{"formula": "PtMo2ReS8", "sg": "P3m1", "xc": "SevenNet-l3i5 (machine-learned potential)", "remark": "doubtful: it includes the strain energy of another functional's geometry", "E_form [eV atom⁻¹]": -0.44}
{"formula": "Sr4BiNbO8", "sg": "C2/m", "xc": "DFT (PBE)", "E_form [eV atom⁻¹]": -2.46}
{"formula": "ordered Mg0.6Zn0.4S", "sg": "I4/mmm", "xc": "PBE+D3(BJ)", "E_form [eV atom⁻¹]": -1.20}
{"formula": "CsInTe3", "sg": "P2_1/c", "xc": "WC", "remark": "doubtful: it includes the strain energy of another functional's geometry", "E_form [eV atom⁻¹]": -0.53}
{"formula": "NbHf3O8", "sg": "C222", "xc": "DFT (PBEsol)", "E_form [eV atom⁻¹]": -3.33}
{"formula": "ordered Ga0.5Al0.5As", "sg": "Ima2", "xc": "DFT (PBEsol)", "E_form [eV atom⁻¹]": -0.37}
{"formula": "Sn3S4Se2", "sg": "P3m1", "xc": "PBE+D3(BJ)", "E_form [eV atom⁻¹]": -0.48}
{"formula": "Al2Ga2SiO8", "sg": "C2/m", "xc": "SevenNet-0 (machine-learned potential)", "E_form [eV atom⁻¹]": -2.50}
{"formula": "ordered VTa0.5Nb0.5O4", "sg": "C2/m", "xc": "MS2", "remark": "doubtful: it includes the strain energy of another functional's geometry", "E_form [eV atom⁻¹]": -2.71}
{"formula": "PdRuOs4", "sg": "Cmme", "xc": "WC", "remark": "doubtful: it includes the strain energy of another functional's geometry", "E_form [eV atom⁻¹]": 0.63}
{"formula": "Tb2Ni3Zn4Ga5", "sg": "Cmcm", "xc": "DFT (PBE)", "E_form [eV atom⁻¹]": -0.45}
{"formula": "TiNbN2", "sg": "P-6m2", "xc": "DFT-LDA", "remark": "doubtful: it includes the strain energy of another functional's geometry", "E_form [eV atom⁻¹]": -1.84}
{"formula": "ordered In0.5Ga0.5Se", "sg": "R3m", "xc": "PBE+D3(BJ)", "E_form [eV atom⁻¹]": -0.49}
{"formula": "CrW2CN2", "sg": "Imm2", "xc": "DFT (PBEsol)", "remark": "not the ground state", "E_form [eV atom⁻¹]": -0.14}
{"formula": "ordered Hf0.5Zr0.5O2", "sg": "Pc", "xc": "SevenNet-l3i5 (machine-learned potential)", "E_form [eV atom⁻¹]": -3.42}
{"formula": "Pb2HfZrO6", "sg": "R3m", "xc": "DFT (PBEsol)", "E_form [eV atom⁻¹]": -2.57}
{"formula": "Sn2C3Si3", "sg": "P3m1", "xc": "MACE-MPA-0 (machine-learned potential)", "E_form [eV atom⁻¹]": 0.33}
{"formula": "CuBeN", "sg": "P2_1/c", "xc": "vdW-DF2", "remark": "doubtful: it includes the strain energy of another functional's geometry", "E_form [eV atom⁻¹]": -0.47}
{"formula": "BiMn3F12", "sg": "Im-3m", "xc": "PBE+U", "E_form [eV atom⁻¹]": -2.72}
{"formula": "WPtSe4", "sg": "P2/m", "xc": "rVV10", "E_form [eV atom⁻¹]": -0.17}
{"formula": "platinum ditelluride", "sg": "P-3m1", "lab value": "formation enthalpy = -81 kJ/mol (powder, 298.15 K, calorimetry)", "xc": "DFT (PBEsol)", "E_form [eV atom⁻¹]": -0.42}
{"formula": "SbVP2Cl2", "sg": "P-6m2", "xc": "DFT (PBE)", "remark": "doubtful: it includes the strain energy of another functional's geometry", "E_form [eV atom⁻¹]": -0.31}
{"formula": "GaYP2", "sg": "P3m1", "xc": "MACE-MPA-0 (machine-learned potential)", "E_form [eV atom⁻¹]": -0.63}
{"formula": "ordered GeTe0.5Se0.5", "sg": "P4/mmm", "xc": "rev-vdW-DF2", "E_form [eV atom⁻¹]": -0.13}
{"formula": "PbSiAs2", "sg": "R3m", "xc": "rev-vdW-DF2", "E_form [eV atom⁻¹]": 0.13}
{"formula": "TiCo2", "sg": "P63/mmc", "xc": "r2SCAN meta-GGA", "remark": "doubtful: it includes the strain energy of another functional's geometry", "E_form [eV atom⁻¹]": -0.23}
{"formula": "NbWTaSi6", "sg": "I4mm", "xc": "PET-OMat-S (machine-learned potential)", "E_form [eV atom⁻¹]": -0.39}
{"formula": "In5AlP4As2", "sg": "Cm", "xc": "r2SCAN+D3(BJ)-ATM", "E_form [eV atom⁻¹]": -0.42}
{"formula": "ordered HfVGe0.5Si0.5", "sg": "P4mm", "xc": "PET-OMat-S (machine-learned potential)", "E_form [eV atom⁻¹]": -0.67}
{"formula": "AgNiPBr", "sg": "R3m", "xc": "DFT (PBEsol)", "E_form [eV atom⁻¹]": -0.10}
{"formula": "ZrMoCo4", "sg": "F-43m", "xc": "SevenNet-l3i5 (machine-learned potential)", "E_form [eV atom⁻¹]": -0.16}
{"formula": "PdCuIr4", "sg": "P4/mmm", "xc": "MACE-MPA-0 (machine-learned potential)", "E_form [eV atom⁻¹]": 0.75}